DFT results

Sb<sub>2</sub>S<sub>3</sub>, 2D sheet / GGA-PBEsol / E<sub>vac</sub> − E<sub>VBM</sub> 5.80 eV
ordered W<sub>0.5</sub>Mo<sub>0.5</sub>O<sub>3</sub> (#38), (001) in-plane biaxial strain of +2% / GW (G0W0 from PBE) / calculated band gap 2.20 eV
WZ AlAs, (10-10) in-plane biaxial strain of -2% / AM05 / lowest q = 0 optical phonon frequency ν<sub>opt</sub> (minus sign if imaginary) 63.22 cm⁻¹
yttrium tantalum oxide YTaO<sub>4</sub> (#115) / GGA-PBE / volume per atom 11.6 Å³/atom; vs observed: YTaO4 (P2/c): volume = 12.21 Å³/atom (diffraction)
GaAlN2 (R-3m), on the lattice of ScAlN2 / PET-MAD-S 1.6 (machine-learned potential) (remark: without LO-TO splitting) / highest phonon wavenumber at q = 0 (without LO–TO splitting) 680 cm⁻¹
cesium mercury indium bromide Cs<sub>2</sub>HgInBr<sub>6</sub> (#123) / optB88-vdW (remark: doubtful) / DOS near E<sub>F</sub> (about ±0.2 eV) 0.102 states/eV per atom
copper chromium manganese oxide CuCr<sub>2</sub>Mn<sub>2</sub>O<sub>8</sub> (#64) / r²SCAN / net magnetization 0.91 μB per atom
ordered Cd<sub>0.5</sub>Zn<sub>0.5</sub>Se (#186) / PET-MAD-S 1.6 (machine-learned potential) (remark: without LO-TO splitting) / highest phonon wavenumber at q = 0 (without LO–TO splitting) 233 cm⁻¹
Na2TaNbO6 (Fm-3m), -1% uniaxial strain along [110] / MACE-MPA-0 (machine-learned potential) / volume per atom 12.7 Å³/atom
FePtNi<sub>2</sub> intermetallic (#65) / PET-OMat-S (machine-learned potential) / volume per atom 12.5 Å³/atom
Au<sub>4</sub>InBi intermetallic (#146), +3% strain applied along the [0001] axis / PET-MAD-S 1.6 (machine-learned potential) (remark: without LO-TO splitting) / highest phonon wavenumber at q = 0 (without LO–TO splitting) 160 cm⁻¹
HfTa2NbN4 (P-6m2), P-6m2 order with 40% unlike pairs / GGA-PBE / volume per atom 10.9 Å³/atom
vanadium cobalt silicide VCoSi (#216) / GGA-PBEsol / calculated lowest direct bandgap 1.034 eV
Na4TeO5 (P-1) / GGA-PBE / unit-cell parameter a 5.774 Å / unit-cell parameter b 5.816 Å / c-axis lattice parameter 8.633 Å / mass density 3.881 g/cm3 / nearest-neighbor distance averaged over all atoms 2.114 Å / d<sub>min</sub>(O–first shell) 1.924 Å; vs observed: a = 5.563, b = 5.714, c = 8.462 Å (on the paper's own axes)
rubidium gallium copper nitride RbGaCuN<sub>2</sub> (#115), +2% strain applied along the [001] axis / PBE+D3(BJ)+SOC / DOS near E<sub>F</sub> (about ±0.2 eV) 0.795 states/eV per atom
ordered Si<sub>0.5</sub>Ge<sub>2.5</sub>N<sub>4</sub> (#6), (001) in-plane biaxial strain of -0.75% / r²SCAN / unit-cell parameter a 7.906 Å / unit-cell parameter b 3.029 Å / c-axis lattice parameter 8.000 Å / mass density 5.014 g/cm3 / nearest-neighbor distance averaged over all atoms 1.799 Å / d<sub>min</sub>(N–first shell) 1.733 Å
zinc sulfide ZnS (#216), using the ZnSe cell parameters / GW (G0W0 from PBEsol) / calculated band gap 2.56 eV; vs observed: ZnS (sphalerite, F-43m): band gap = 3.8 eV (p-type)
YSc4GaN6 (P4mm), -1% uniaxial strain along [001] / SevenNet-l3i5+D3(BJ) (machine-learned potential) / strain-induced change in total energy 0.763 meV per atom / axial stress under uniaxial loading (tensile positive) -2.247 GPa
BiSb<sub>3</sub>S<sub>6</sub>, 2D sheet, biaxial in-plane strain ε = +1.6% / LDA / E<sub>vac</sub> − E<sub>VBM</sub> 6.02 eV
tin carbide SnC (#186) / PBE0 / calculated lowest direct bandgap 2.203 eV
ordered Sc<sub>0.5</sub>In<sub>0.5</sub>N (#166), -1.5% strain applied along the [0001] axis / GGA-PBE / harmonic mean of the directional hole effective masses 0.417 m0 / strain-induced change in total energy 2.865 meV per atom / axial stress under uniaxial loading (tensile positive) -4.776 GPa
ordered Ge<sub>0.5</sub>Si<sub>0.5</sub>O<sub>2</sub> (#65), -1% strain applied along the [100] axis / MACE-MPA-0+D3(BJ) (machine-learned potential) / strain-induced change in total energy 1.338 meV per atom / axial stress under uniaxial loading (tensile positive) -4.936 GPa
HfSi<sub>2</sub>O<sub>6</sub> (#21) / GGA-PBE / first-shell Hf bond distance (max.) 1.941 Å
Mg3SeTe2 (P63mc) / SevenNet-l3i5 (machine-learned potential) / Voigt–Reuss–Hill shear modulus 13.56 GPa / polycrystalline Young's modulus (Hill) 36.07 GPa / elastic stiffness c11 55.47 GPa / elastic stiffness c12 29.21 GPa / elastic stiffness c13 23.05 GPa / elastic stiffness c33 57.00 GPa
aluminum antimonide AlSb / r²SCAN / average electronic part of the relative permittivity 10.21; vs observed: electronic permittivity = 10.24 (300 K)
indium gold antimonide InAuSb<sub>2</sub> (#115), using the InGaSb<sub>2</sub> cell parameters / GGA-PBE / DOS near E<sub>F</sub> (about ±0.2 eV) 0.533 states/eV per atom / avg. Fermi velocity v<sub>F</sub> 6.264 10⁵ m/s
rocksalt SnSb, uniaxial [001] strain of +1%, laterally clamped / SCAN / DOS near E<sub>F</sub> (about ±0.2 eV) 0.446 states/eV per atom / avg. Fermi velocity v<sub>F</sub> 13.99 10⁵ m/s / strain-induced change in total energy 1.227 meV per atom / axial stress under uniaxial loading (tensile positive) 1.360 GPa
HfZrO4 (P21/m) / SevenNet-l3i5 (machine-learned potential) / volume per atom 11.5 Å³/atom
CsCl-type TlI (Pm-3m) / LDA / E<sub>f</sub> -0.81 eV per atom; vs observed: TlI (Cmcm): formation enthalpy = -123.8 kJ/mol, or -0.6416 eV/atom (298 K)
AlBN2 (P-6m2) / HSE / calculated lowest direct bandgap 3.820 eV
gallium antimonide GaSb, -1.6% strain applied along the [001] axis / PET-OMAD-S+D3(BJ) (machine-learned potential) / strain-induced change in total energy 0.963 meV per atom / axial stress under uniaxial loading (tensile positive) -0.690 GPa
TiTa<sub>3</sub>Mo<sub>4</sub> intermetallic (#35) / EAM (force field) / volume per atom 16.6 Å³/atom